* wurtzite BP (P63mc), -3.6% biaxial strain in the (11-20) plane: DFT-PBEsol V/N 11 A^3/atom; vs measured: unstrained BP (F-43m): volume 11.68 Å³/atom (diffraction)
* rock-salt HfN: DFT-PBE V/N 12 A^3/atom; vs measured: volume 11.53 Å³/atom (diffraction)
* zinc-blende GaP, (001) in-plane biaxial strain of -1.2%: GFN1-xTB (tight binding) V/N 22 A^3/atom; vs measured: unstrained GaP (F-43m): volume 20.24 Å³/atom (diffraction)
* C (Fd-3m), uniaxial [001] strain of -0.8%: DFT-PBE V/N 6 A^3/atom; vs measured: unstrained C (Fd-3m): volume 5.67 Å³/atom (293 K, diffraction)
* LuTiH4 (P4/mmm): DFT-PBEsol V/N 8 A^3/atom
* S1 Se1 Zn2 (P-4m2), (001) in-plane biaxial strain of -2%: Stillinger-Weber (force field) V/N 21 A^3/atom
* L10 TiAl, (001) in-plane biaxial strain of +3%: DFT-PBEsol V/N 16 A^3/atom
* Ag1 Ir2 Ti1 (P4/mmm): DFT (LDA) V/N 14 A^3/atom
* Si1 Sn1 (P-6m2), (0001) in-plane biaxial strain of +0.75%: DFT-r2SCAN V/N 27 A^3/atom
* L12 PdCu3 (Pm-3m), +0.8% biaxial strain in the (001) plane: DFT-PBEsol V/N 12 A^3/atom; vs measured: unstrained PdCu3 (Pm-3m): volume 12.56 Å³/atom (diffraction)
* cubic BAs, (111) in-plane biaxial strain of +1.2%: PBE+D2 V/N 14 A^3/atom; vs measured: unstrained BAs (F-43m): volume 13.63 Å³/atom (diffraction)
* wurtzite ZnS (P63mc), +2.4% uniaxial strain along [0001]: DFT (LDA) V/N 19 A^3/atom; vs measured: unstrained ZnS (P63mc): volume 19.81 Å³/atom (diffraction)
* Au1 Cu1 Sn2 (P-3m1): SevenNet-0 (machine-learned potential) V/N 21 A^3/atom
* antifluorite Mg2Si, uniaxial [111] strain of -2.4%: DFT-r2SCAN V/N 21 A^3/atom; vs measured: unstrained Mg2Si (Fm-3m): volume 21.22 Å³/atom (diffraction)
* Cd1 Cl4 Tl2 (I4/mmm): PET-OMat-S (machine-learned potential) V/N 32 A^3/atom
* Ca1 S4 Sr3 (Pm-3m): DFT-PBEsol V/N 26 A^3/atom